Co2Al5 (No. 194) by vdW-DF3-opt2 -> volume 14 Å³ per atom [expt.: volume 13.67 Å³/atom (diffraction)]
gold trichloride (No. 14) by r²SCAN+D4 -> volume 27 Å³ per atom [expt.: volume 26.81 Å³/atom (diffraction)]